Computed values

Crystal & Space group & Functional & Average volume per atom [Å³/atom] & expt. \\
\hline
NaFeS2 & C2/m & r²SCAN+rVV10 & 22 & NaFeS2 (I222): volume = 22.84 Å³/atom (diffraction) \\
In2Se3 & C2/m & r²SCAN+rVV10 & 26 & In2Se3 (R-3m): volume = 27.85 Å³/atom (diffraction) \\
Sc2FeC2 & Pnma & r2SCAN meta-GGA & 13 & - \\
Cr3O5 & C2/c & r²SCAN+U & 10 & - \\
Ca3Ru2Ga9 & Immm & r2SCAN meta-GGA & 18 & - \\
RbYHgBr6 & P-31c & r²SCAN+rVV10 & 37 & - \\
Sn3P4 & C2/m & r2SCAN meta-GGA & 23 & - \\
Rh12Si5 & I4/m & r2SCAN meta-GGA & 14 & - \\
LaBiO2Te & I4mm & r2SCAN meta-GGA & 21 & - \\
Y2TiIr3Ge4 & P-4m2 & r2SCAN meta-GGA & 18 & - \\
SrRhGa & P4/nmm & r2SCAN meta-GGA & 24 & - \\
K4AmP2S8 & Ibam & r²SCAN+rVV10 & 25 & - \\